First-principles data

Formula	Space group	Case	Theory	Remark	Result	measured
La2CoCuO6	R-3	-	HSE06	doubtful: it includes the strain energy of another functional's geometry	formation energy per atom -2.3 eV/atom	-
Co₅Y₂P₂	P4/mmm, no. 123	-3% (001) biaxial strain	SevenNet-0 (machine-learned potential)	-	mean atomic volume 14 A^3/atom	-
Cr₂V₃	I4/mmm, no. 139	-	SevenNet-l3i5 (machine-learned potential)	-	K0 240 GPa	-
C₆H₈Cl₂N₂Pt	P2/c, no. 13	-	r²SCAN+rVV10	-	formation energy per atom -0.3 eV/atom	-
H₃GaNF₃	Aem2, no. 39	+0.75% (010) biaxial strain	PBEsol	-	strain-induced change in total energy 0.008 meV/atom; average in-plane normal stress (+ tensile, − compressive) 0.569 GPa	-
C₁₀H₆Cl₂N₂S₂	P1̄, no. 2	-	HSE06+D3(BJ)	-	calculated electronic band gap 3.2 eV	-
Ga₂SrTe₄	Cccm, no. 66	-	r2SCAN	-	calculated direct band gap 0.869 eV	Ga2SrTe4 (I4/mcm): band gap 0.93 eV (powder, 295 K, diffuse reflectance)
Hf₁₃Ba₂O₂₂	Cmce, no. 64	-	MS0	doubtful: it includes the strain energy of another functional's geometry	formation energy per atom -3.1 eV/atom	-
zinc sulfide	P6₃mc, no. 186	-	vdW-DF-cx	-	calculated direct band gap 2.357 eV	ZnS (sphalerite, F-43m): band gap 3.6 eV
H₈P₂ClF	F4̄3m, no. 216	-	PET-MAD-S 1.6+D3(BJ) (machine-learned potential)	without LO-TO splitting	highest-frequency Γ mode without LO–TO splitting 2392 cm⁻¹	-
PbPdTi	F4̄3m, no. 216	-	GW (G0W0@LDA)	-	calculated direct band gap 1.265 eV	-
A15 AlV₃	-	-	r2SCAN	-	formation energy per atom -0.2 eV/atom	-
Mn₂HfPb₃O₉	P3̄m1, no. 164	-	r2SCAN	-	hole effective mass (harmonic mean over directions) 0.586 mₑ; largest on-site spin moment 2.723 Bohr magnetons	-
Mg₄K₂Cs₂Sb₃As	I4mm, no. 107	-	HSE06	-	elastic-constant Debye temperature TD 187.8 K	-
Ag2Al2S3Te	C2	+1.6% uniaxial strain along [001], other dimensions held	PBEsol	doubtful	hole effective mass (harmonic mean over directions) 0.431 mₑ	-
C6H7FO3	P1	-	mBEEF	-	CBM effective mass 1.84 mₑ	-